DFT results

GeS₄Si₃ (No. 8)
functional: r2SCAN+D3(BJ)-ATM
calculated band gap: 0.22 eV

La3CoAl3Si2 (P-62m), (10-10) surface, 6.1 Å film
functional: HSE06 hybrid DFT
calculated band gap: 0.00 eV

Zr6Ga2Al (P-62m), (10-10) surface, 19.5 Å film
functional: HSE06 hybrid DFT
calculated band gap: 0.00 eV

Pt3TeSe5 (R3), sheet, 2 layers
functional: HSE06+D3(BJ)
calculated band gap: 0.82 eV

AsGa₄NP₂ (No. 8), (010) facet, 5.6 Å slab
functional: DFT-LDA
calculated band gap: 0.55 eV

CaClO (No. 12)
functional: rev-vdW-DF2
calculated band gap: 2.72 eV

TaNbWMo (P4mm)
functional: r2SCAN meta-GGA
calculated band gap: 0.00 eV

Fr2NaInF6 (Fm-3m), (110) surface, 6.4 Å film
functional: HISS
calculated band gap: 7.76 eV

CuIn₄ (No. 125), (001) facet, 5.8 Å slab
functional: HSEsol
calculated band gap: 0.00 eV

Ir₂La₃NiZn₃ (No. 189)
functional: PBEsol+DMFT
calculated band gap: 0.00 eV

germanium(IV) oxide (No. 33), (010) facet, 7.2 Å slab
functional: HSE06 hybrid DFT
calculated band gap: 4.11 eV
lab value: bulk GeO2 (rutile, P42/mnm): band gap 4.68 eV (10 K, optical absorption)

C₅MoSi₃W (No. 8)
functional: OFR2
calculated band gap: 0.00 eV

GaLa₃Si (No. 11)
functional: optB88-vdW
calculated band gap: 0.00 eV

GeMgSr (No. 62), (001) facet, 4.2 Å slab
functional: HSE06 hybrid DFT
calculated band gap: 0.60 eV

RhSbY (No. 216), (110) facet, 4.6 Å slab
functional: AM05
calculated band gap: 0.00 eV

PtSe (P42/m), (101) surface, 9.6 Å film
functional: sX-LDA
calculated band gap: 0.82 eV